{"compound": "NiSi2", "space_group": "Fm-3m", "method": "SevenNet-l3i5 (machine-learned potential)", "volume [Å³/atom]": 13.4, "lab value": "volume 13.17 Å³/atom (diffraction)"}
{"compound": "Al3Ga4N4P3", "space_group": "Cm", "method": "MACE-MPA-0 (machine-learned potential)", "volume [Å³/atom]": 14.7}
{"compound": "BiKCl4", "system": "nanosheet", "method": "PBEsol", "theoretical smallest direct gap [eV]": 2.855}
{"compound": "H2NiO2", "space_group": "C2/m", "method": "rVV10", "density [g/cm³]": 3.891, "mean distance to the nearest neighbour [Å]": 1.200, "lattice constant a [Å]": 5.548, "lattice constant b [Å]": 3.177, "lattice constant c [Å]": 4.489, "β of the conventional cell [°]": 90.01, "lab value": "H2NiO2 (β, P-3m1): density 3.948 g/cm³"}
{"compound": "ordered GaP0.75As0.25", "space_group": "I-42m", "method": "PET-OMAD-S (machine-learned potential)", "bulk modulus [GPa]": 74}
{"compound": "rock salt AgF", "system": "+1.2% axial strain in the [001] direction", "method": "TPSS", "remark": "doubtful", "density of states within about 0.2 eV of the Fermi level [states/eV per atom]": 0.186}
{"compound": "CuInPCl", "space_group": "P2/m", "system": "at 3 GPa", "method": "PBE", "density of states within about 0.4 eV of the Fermi level [states/eV per atom]": 0.274}
{"compound": "NbTaLi2O6", "space_group": "R3", "system": "under 6 GPa", "method": "LDA", "remark": "doubtful: the result may have an error that comes from the set-up or the analysis", "mean electron mass [m_e]": 1.35}